Simulation summary

* Ba₂Sn₂Ge [C2/m]: r²SCAN ΔEf -0.62 eV/atom
* CoRh₃As₄ [Pm]: r²SCAN principal component of the electric field gradient at the cobalt site 2.33 ×10²¹ V/m², asymmetry parameter η of the Co EFG tensor 0.63, magnitude of the Co quadrupole coupling constant 23.7 MHz, highest Co NQR frequency 4.86 MHz
* Cs₂K₂PuO₆ [C2/m]: HSE06 theoretical smallest valence-to-conduction band separation at the same k-point 2.61 eV, theoretical E_gap with SO coupling 2.17 eV, theoretical smallest direct gap including spin–orbit coupling (SOC) 2.19 eV
* Sr₂Y₂Si₂O [I4/mmm]: r²SCAN absorption cross section per unit volume of a small sphere in water from 400 to 700 nm 17 μm²/μm³, absorption cross section per unit volume of a small sphere in water from 700 to 1350 nm 5.1 μm²/μm³
* CsNp₂O₇ [P2/m]: HSE06 theoretical electronic band gap 2.18 eV
* Cd₃SeS₂ [Fdd2]: r2SCAN+rVV10 shifted to the HSE06 gap refractive index in the long-wavelength limit 2.36, optical dielectric constant 5.58, refractive index n (λ = 589 nm) 2.63, long-wavelength birefringence 0.001, optical anisotropy Δn (589 nm) 0.009, direct absorption edge (α = 1 μm⁻¹) 1.92 eV
* palmierite-type lead orthovanadate: HSE06 theoretical electronic band gap 4.31 eV
* Rb₂B₂Se₇ [C2/c]: r2SCAN+rVV10 4p orbital population per Rb atom (occupied states) 6.0, normalized first moment of the occupied Rb 4p projected density of states about the VBM -10.46 eV, 2p orbital population per B atom (occupied states) 2.4, 4p orbital population per Se atom (occupied states) 4.3, normalized first moment of the occupied Se 4p projected density of states about the VBM -2.49 eV
* MgSnSe₂ [R3̄m]: HSE06 theoretical smallest valence-to-conduction band separation at the same k-point 0.93 eV, theoretical E_gap with SO coupling 0.74 eV, theoretical smallest direct gap including spin–orbit coupling (SOC) 0.89 eV
* natisite-type lithium vanadyl silicate: r2SCAN+U modulus of rigidity 67.6 GPa, Young's modulus E 169 GPa, Poisson coefficient 0.25, calculated density 3.21 g/cm^3, K 108 GPa, universal elastic anisotropy index 0.51 [expt.: bulk modulus = 99 GPa (single crystal, 295 K, high-pressure single-crystal XRD to 8.5 GPa)]
* TlPdInCl₆ [P312]: r2SCAN+rVV10 energy above the ground-state hull 49 meV/atom, cohesive energy (E_coh) 3.05 eV/atom, calculated density 4.15 g/cm^3, formation energy per atom including spin-orbit coupling -1.103 eV/atom
* S₂O₅F₂ [P4̄2₁c]: r2SCAN+rVV10 NN S–O separation 1.41 angstrom, NN S–F separation 1.54 angstrom